Calculated properties

rock-salt NaF in Fm-3m by DFT-PBE → calculated band gap 6.0 eV; vs measured: band gap 11.5 eV (approximate value)
ordered Sc0.5Al0.5N in P-4m2, biaxial ε_∥ = +2%, (001) plane by DFT-PBEsol → calculated band gap 2.1 eV
2H-SnS2 by r2SCAN+D3(BJ) → calculated band gap 1.8 eV; vs measured: band gap 2.3 eV (hexagonal)
zinc-blende BeSe in F-43m, +2.4% strain along [110], no Poisson relaxation by B3LYP → calculated band gap 4.0 eV; vs measured: unstrained BeSe (F-43m): band gap 4.0 eV
alpha-Sn, biaxial ε_∥ = -3%, (001) plane by DFT-PBE → calculated band gap 0.0 eV; vs measured: unstrained Sn (α, Fd-3m): band gap 0.0 eV (0 K)
Ca2ZnN2 in I4/mmm by PBE0@PBE → calculated band gap 2.5 eV; vs measured: band gap 1.6 eV (crystalline Ca2ZnN2, powder)
delafossite ScCuO2 in R-3m by DFT (LDA) → calculated band gap 2.2 eV; vs measured: optical gap 3.88 eV (3-layer polytype, powder, UV-vis absorption spectra)
NaCl-type BaSe, P = 1.5 GPa by optB88-vdW → calculated band gap 2.0 eV; vs measured: BaSe (NaCl type, Fm-3m) at ambient pressure: band gap 3.42 eV (single crystal, 2 K, indirect, X conduction band to Gamma valence band)
O3-LiCoO2, P = 1.5 GPa by GW (G0W0@PBEsol) → calculated band gap 1.9 eV
BN in F-43m, biaxial ε_∥ = -4.5%, (001) plane by revTPSS → calculated band gap 3.7 eV; vs measured: unstrained BN (cubic, F-43m): band gap 6.4 eV
LuAsO4 in I41/amd, on the lattice of LuVO4 by PBE0 → calculated band gap 6.4 eV
B3 AlSb by PW91 → calculated band gap 1.2 eV; vs measured: band gap 1.6 eV
AlB2N2P in I-4m2, biaxial ε_∥ = +1.2%, (001) plane by HSE06@PBE → calculated band gap 2.0 eV
rhombohedral YOF in R-3m, P = 5 GPa by DFT-HSE06 → calculated band gap 6.8 eV; vs measured: YOF (R-3m) at ambient pressure: band gap 7.2 eV (powder)
NaNCO in R3m, biaxial ε_∥ = +2%, (0001) plane by DFT-PBE → calculated band gap 4.5 eV
ZnGeN2 in R-3m, biaxial ε_∥ = +1%, (0001) plane by HSE06@PBE → calculated band gap 1.8 eV; vs measured: unstrained ZnGeN2 (Pna21): band gap 3.3 eV (approximate value)